Crystal  Space group  Theory  Volume [Å³ per atom]  experimental value
AuCu3-type Pt₃Tm  -  revPBE  17.4  volume = 16.48 Å³/atom (diffraction)
Mn5Si3-type Zr₅Si₃  P6₃/mcm  optB88-vdW  19.3  volume = 18.71 Å³/atom (diffraction)
calcite-type FeBO₃  R3̄c  BLYP  9.4  volume = 8.95 Å³/atom (diffraction)
anglesite (PbSO₄)  -  r²SCAN+rVV10  13.0  -